Calculated properties

Calculations on Cr$_{8}$Mn$_{3}$CuS$_{16}$ [R3m] with r2SCAN yield a formation energy per atom of -1.05 eV per atom.
Calculations on SnCuLu [P6$_{3}$mc] with r2SCAN yield a Lu 5d PDOS at E$_{F}$ (states/eV/Lu atom) of 0.21, a Lu 4f PDOS at E$_{F}$ (states/eV/Lu atom) of 0.00, a Cu 3d PDOS at E$_{F}$ (states/eV/Cu atom) of 0.038, a Sn 5s PDOS at E$_{F}$ (states/eV/Sn atom) of 0.004 and a Sn 5p PDOS at E$_{F}$ (states/eV/Sn atom) of 0.076.
Calculations on LaRuZn2 [Pnma] with r2SCAN yield an unscreened free-electron (Drude) plasma energy of 2.64 eV, a smallest principal Drude plasma energy ħω_p of 1.58 eV, a lowest plasmon energy of 13.07 eV, a fraction of incident sunlight absorbed by an opaque specimen of 46 %, a luminous transmittance of a 10 nm thick film of 21 % and a spectral width of the indefinite-permittivity range of 0.00 eV.
Calculations on Pd8GaGe2 [C2/m] with r2SCAN yield a ρλ product along the least favorable axis of 16.3 ×10⁻¹⁶ Ω m².
With r2SCAN, we obtain for Pt$_{3}$Mg$_{4}$Sr$_{2}$ [P$\bar{6}$2m] an average volume per atom of 22.5 A^3/atom.
With r2SCAN+rVV10, we obtain for ordered Ba0.5Sr0.5AgP [P-3m1] a slope of E$_{g}$ versus pressure of -9.6 meV/GPa, a calculated hydrostatic deformation potential of the gap (dE_g/dlnV) of 0.57 eV, a calculated volume deformation potential of the minimum direct band gap of -3.72 eV and an incompressibility K of 59.5 GPa.
With r2SCAN, we obtain for Zn$_{4}$Pd$_{4}$Sc$_{3}$ [Immm] a calculated energy gap of 0.00 eV.
Calculations on Tc$_{2}$La$_{5}$O$_{12}$ [C2/m] with r2SCAN yield a net magnetization of 0.00 μB per atom.
Calculations on C8H16CuIN2 [C2221] with r2SCAN+rVV10 yield an EFG V$_{zz}$ (N) of -7.36 ×10²¹ V/m², a (V$_{xx}$ − V$_{yy}$)/V$_{zz}$ at the N site of 0.24, a N quadrupolar coupling magnitude of 3.64 MHz, a highest pure quadrupole resonance frequency of nitrogen of 2.94 MHz, an EFG V$_{zz}$ (Cu) of 12.1 ×10²¹ V/m² and a (V$_{xx}$ − V$_{yy}$)/V$_{zz}$ at the Cu site of 0.08.
Calculations on Zn$_{3}$AgMg$_{2}$ [R$\bar{3}$m] with r2SCAN yield an ω$_{p}$ of 6.47 eV, a root-mean-square Fermi velocity of 10.6 ×10⁵ m/s, an electrical resistivity times electron MFP of 13.2 ×10⁻¹⁶ Ω m², a lowest plasma frequency ω$_{p}$ of 6.33 eV, a highest plasma frequency ω$_{p}$ in any direction of 6.54 eV and a resistivity–mean free path product along the best axis of 12.9 ×10⁻¹⁶ Ω m².
Calculations on Pd$_{10}$CaP$_{3}$ [Fm$\bar{3}$m] with r2SCAN yield an interband contribution to ε$_{2}$ at 3 eV of 10 and an interband contribution to ε$_{2}$ at 5 eV of 5.6.
With r2SCAN+U, we obtain for W$_{2}$CuLi$_{2}$O$_{8}$ [P$\bar{1}$] a calculated energy gap of 2.28 eV.
Calculations on AlCu$_{5}$Y$_{6}$ [Cmmm] with r2SCAN yield a shear modulus of elasticity of 33.4 GPa, an elastic modulus of 86.8 GPa, a lateral contraction ratio ν of 0.30, a theoretical density of 5.70 g/cm³, an incompressibility K of 71.9 GPa and a universal elastic anisotropy (A$_{U}$) of 0.11.
Calculations on SnPdCoTi [F$\bar{4}$3m] with r2SCAN yield a Ti 3d PDOS at E$_{F}$ (states/eV/Ti atom) of 0.87, a Co 3d PDOS at E$_{F}$ (states/eV/Co atom) of 0.47, a Pd 4d PDOS at E$_{F}$ (states/eV/Pd atom) of 0.30, a Sn 5s PDOS at E$_{F}$ (states/eV/Sn atom) of 0.017 and a Sn 5p PDOS at E$_{F}$ (states/eV/Sn atom) of 0.14.
Calculations on IrFeCaC$_{2}$ [Cm] with r2SCAN yield an average Bader volume per Ca atom of 13.4 Å^3, an average Bader volume per Fe atom of 10.4 Å^3, an average Bader volume per Ir atom of 17.4 Å^3 and an average Bader volume per C atom of 13.1 Å^3.
With r2SCAN, we obtain for InTa$_{3}$P$_{6}$O$_{24}$ [Pc] a distance between the nearest phosphorus and oxygen atoms of 1.49 Å, a distance between the nearest tantalum and oxygen atoms of 1.94 Å and a distance between the nearest indium and oxygen atoms of 2.09 Å.
With r2SCAN, we obtain for Sr2TiRuO6 [P4/mmm] a Ti quadrupolar coupling magnitude of 2.42 MHz, a highest pure quadrupole resonance frequency of titanium of 0.519 MHz, an EFG V$_{zz}$ (Ru) of -3.57 ×10²¹ V/m², a (V$_{xx}$ − V$_{yy}$)/V$_{zz}$ at the Ru site of 0.00, a Ru quadrupolar coupling magnitude of 39.7 MHz and a highest pure quadrupole resonance frequency of ruthenium of 11.9 MHz.
With r2SCAN, we obtain for SnInPd$_{2}$Sr [P4/nmm] a number of 4d electrons per palladium atom in filled states of 9.4, a centre of gravity of the occupied Pd 4d states with respect to the Fermi energy of -3.18 eV, a number of 5s electrons per indium atom in filled states of 1.3, a centre of gravity of the occupied In 5s states with respect to the Fermi energy of -5.58 eV, a number of 5p electrons per indium atom in filled states of 2.2 and a centre of gravity of the occupied In 5p states with respect to the Fermi energy of -2.63 eV.
Calculations on starkeyite (MgSO$_{4}$·4H$_{2}$O) with r2SCAN+rVV10 yield an average volume per atom of 8.5 A^3/atom. Experimentally, it has a volume of 8.84 Å³/atom (diffraction).
With r2SCAN shifted to the HSE06 gap, we obtain for ZnSr$_{2}$TeS$_{5}$ [Cmc2$_{1}$] a calculated offset of the absorption onset above the band gap of 0.62 eV, an E$_{onset}$ (direct absorption, α = 10/μm) of 2.36 eV, a direct-transition absorption coefficient α(589 nm) of 4.8 per μm and an ideal solar cell efficiency η (thickness L = 0.5 μm, direct absorption) of 17.1 %.
Calculations on K6YbBr8 [Fm-3m] with HSE06 yield a calculated min. direct gap of 2.78 eV, a bandgap calculated with spin–orbit coupling (SOC) of 2.14 eV and a calculated E$_{g}$^dir (with SOC) of 2.14 eV.
With r2SCAN, we obtain for PdIr$_{3}$La$_{6}$ [P2$_{1}$/m] an average volume per atom of 29.5 A^3/atom.
Calculations on Rh$_{2}$Zr$_{13}$ [P$\bar{1}$] with r2SCAN yield a distance between the nearest zirconium and rhodium atoms of 2.64 Å and a Zr–Zr nearest-neighbor distance of 2.89 Å.
Calculations on RhTbGe [Pnma] with r2SCAN (remark: 4f levels left out) yield a calculated energy gap of 0.00 eV.
With r2SCAN, we obtain for WNiPd4 [C2/c] an average net Bader charge per W atom of 1.08 e, an average net Bader charge per Ni atom of 0.14 e and an average net Bader charge per Pd atom of -0.31 e.
Calculations on GaZnNb [Amm2] with r2SCAN yield an ω$_{p}$ of 2.72 eV, a root-mean-square Fermi velocity of 4.30 ×10⁵ m/s, an electrical resistivity times electron MFP of 30.0 ×10⁻¹⁶ Ω m², a lowest plasma frequency ω$_{p}$ of 2.44 eV, a highest plasma frequency ω$_{p}$ in any direction of 3.21 eV and a resistivity–mean free path product along the best axis of 23.5 ×10⁻¹⁶ Ω m².
Calculations on GaZn$_{2}$Hf [P4/mmm] with r2SCAN yield a CIELAB lightness L* of 77, a CIELAB a* of -5, a color parameter b* of -3 and a C* value in CIELAB color space of 6.
Calculations on TlRbSiSeS$_{2}$ [C2/m] with r2SCAN+rVV10 yield an average volume per atom of 28.7 A^3/atom.
With r2SCAN, we obtain for CuNi$_{4}$Zr [F$\bar{4}$3m] a number of 4d electrons per zirconium atom in filled states of 3.3, a centre of gravity of the occupied Zr 4d states with respect to the Fermi energy of -2.83 eV, a number of 3d electrons per nickel atom in filled states of 8.9, a centre of gravity of the occupied Ni 3d states with respect to the Fermi energy of -2.05 eV, a number of 3d electrons per copper atom in filled states of 9.7 and a centre of gravity of the occupied Cu 3d states with respect to the Fermi energy of -2.80 eV.
Calculations on V$_{3}$Zr$_{2}$Si$_{4}$ [P2$_{1}$/c] with r2SCAN yield a ρλ product along the least favorable axis of 23.5 ×10⁻¹⁶ Ω m².
With r2SCAN, we obtain for PaInNiS$_{3}$ [Cmcm] a number of 3d electrons per nickel atom in filled states of 8.8, a nickel 3d band centre (filled states only, valence band top at zero) of -1.34 eV, a number of 5s electrons per indium atom in filled states of 1.9, an indium 5s band centre (filled states only, valence band top at zero) of -3.46 eV, a number of 5p electrons per indium atom in filled states of 0.9 and a number of 6d electrons per protactinium atom in filled states of 2.9.
With r2SCAN+rVV10, we obtain for Sc$_{2}$SrSe$_{4}$ [Pnma] a C44 of 44.2 GPa, a C55 of 30.2 GPa and a C66 of 34.1 GPa.